Calculated properties

With LAK, we obtain for MgTaAu2 [P4/mmm] a mean density of states in a window of roughly ±0.2 eV centred on EF of 0.563 states/eV per atom and a Fermi velocity averaged over the Fermi surface of 6.672 10⁵ m/s.
Calculations on NbMoN [P4/nmm] with HSE06 yield a V/N of 12.2 Å^3/atom.
With DD-RSH-CAM+SOC, we obtain for BaSnF6 [R-3m] (-1% uniaxial strain along [11-20]) a calculated smallest direct gap of 11.87 eV.
Calculations on Y2ScInN4 [P4/mmm] with optB86b-vdW (remark: without LO-TO splitting) yield a highest optical phonon frequency at Γ of 489 1/cm.
Calculations on RbTe [Pbam] with HISS+SOC yield a calculated smallest direct gap of 1.910 eV.
Calculations on In3B2P2Sb3 [R3m] with PBEsol yield a mean density of states in a window of roughly ±0.2 eV centred on EF of 0.224 states/eV per atom.
Calculations on Ga2SbB2P5 [Cm] (on the lattice of Ga2AlB2P5) with PBEsol yield a mean density of states in a window of roughly ±0.2 eV centred on EF of 0.240 states/eV per atom.
Calculations on Sr2Cu2MgO2S2 [I4/mmm] with MACE-MPA-0 (machine-learned potential) yield an elastic stiffness constant C44 of 39.55 GPa, a Voigt-Reuss-Hill Poisson ratio ν_VRH of 0.246, a speed of sound (longitudinal, polycrystalline) of 5.365 km/s, a S-wave velocity of the polycrystalline material of 3.115 km/s and a Debye characteristic temperature from elastic data of 406.7 K.
Calculations on Sr6GeO8 [Fm-3m] with r²SCAN yield a density of 4.800 g cm⁻³, a mean distance to the closest neighbouring atom of 2.268 Å, a length of lattice vector a of 10.02 Å and an average distance between Sr and its 6 nearest neighbours of 2.538 Å.
With PBEsol, we obtain for ordered Hf0.5Ti0.5SiS4 [I-4m2] (-2.25% uniaxial strain along [100]) a V/N of 19.4 Å^3/atom.
Calculations on PNO2F6 [C2/m] (at 3 GPa) with rVV10 (remark: without LO-TO splitting) yield a highest optical phonon frequency at Γ of 2313 1/cm.
Calculations on HfGe2SiO8 [I-4m2] with HSE06 yield a calculated energy band gap of 3.57 eV.
With HSE06, we obtain for TiZnBi [I4/mmm] (+1.8% shear strain between [110] and [001]) a lowest optical phonon frequency at Γ (imaginary shown as negative) of 67.37 1/cm.
Calculations on ordered In0.6Al0.2Ga0.2Sb [Cm] with HSE06 yield a calculated energy band gap of 0.66 eV.
Calculations on Na2HgS2 [I4/mmm] with HSE06 yield a V/N of 26.4 Å^3/atom.
Calculations on Al2BiAsTe4 [P2/m] with PBEsol (remark: without LO-TO splitting) yield a highest optical phonon frequency at Γ of 236 1/cm.
With LDA (VWN), we obtain for Heusler YAg2In a mean density of states in a window of roughly ±0.2 eV centred on EF of 0.364 states/eV per atom and a Fermi velocity averaged over the Fermi surface of 7.250 10⁵ m/s.
Calculations on Ta4HfNb3C4 [P1] with HSE06 yield a calculated energy band gap of 0.00 eV.
Calculations on KBaAs [P63/mmc] with PBEsol yield a lowest optical phonon frequency at Γ (imaginary shown as negative) of 56.82 1/cm.
With rVV10, we obtain for ZrTiSnSe6 [P3m1] (+1.5% uniaxial strain along [0001], other dimensions held) an energy relative to the unstrained structure of 0.604 meV/atom and a uniaxial stress σ (positive in tension) of 0.522 GPa.
With PBEsol, we obtain for ordered InAs0.6Sb0.4 [R3m] a V/N of 30.7 Å^3/atom.
Calculations on AgReO4 [I-4] with r²SCAN yield a V/N of 28.4 Å^3/atom. Measurements on AgReO4 (I41/a) find a volume of 14.18 Å³/atom (297 K, diffraction).
With PET-OMat-S (machine-learned potential), we obtain for BaAuAgGe2 [I-4m2] a V/N of 23.6 Å^3/atom.
With r²SCAN, we obtain for AgCuIn2Se4 [I-42m] a calculated energy band gap of 0.00 eV. In the lab, AgCuIn2Se4 (alloy, I-42d) shows a band gap of 1.09 eV (film, 300 K, optical transmission).
Calculations on BaZnAg2Ga [I4mm] with AM05 yield a heat of formation of -0.22 eV/atom.
With MACE-MPA-0 (machine-learned potential), we obtain for La2CoNiO6 [R-3] (+2.4% shear strain between [11-20] and [1-100]) (remark: without LO-TO splitting) a highest optical phonon frequency at Γ of 392 1/cm.
With LDA, we obtain for Cu2NiSiSe4 [Fmm2] (remark: doubtful: it includes the strain energy of another functional's geometry) a heat of formation of -0.24 eV/atom.
Calculations on ordered AlP0.25As0.25Sb0.5 [Amm2] with LDA yield a directionally averaged hole effective mass (harmonic mean) of 0.214 m0, a Hill shear modulus of 38.04 GPa, a Young's modulus (Voigt–Reuss–Hill average) of 95.94 GPa, a largest normal-mode wavenumber at the simulation cell's Brillouin-zone center of 380.1 1/cm, a Voigt-Reuss-Hill Poisson ratio ν_VRH of 0.261 and an empirically predicted hardness HV of 5.744 GPa.
Calculations on lithium niobate-type MgTiO3 (-1% biaxial strain in the (10-10) plane) with MACE-MPA-0 (machine-learned potential) yield an energy relative to the unstrained structure of 1.839 meV/atom and an average in-plane stress (tensile positive) of -2.813 GPa.
Calculations on TaAl2 [P4/mmm] with PET-OMat-S (machine-learned potential) yield a heat of formation of 0.05 eV/atom.
With r²SCAN, we obtain for CrPd3 [Pm-3m] (on the lattice of CrRh3) a magnetic moment per atom of 0.73 μ_B/atom.
Calculations on ZnNi2Si2 [I4/mmm] with LDA yield a mean density of states in a window of roughly ±0.2 eV centred on EF of 0.442 states/eV per atom.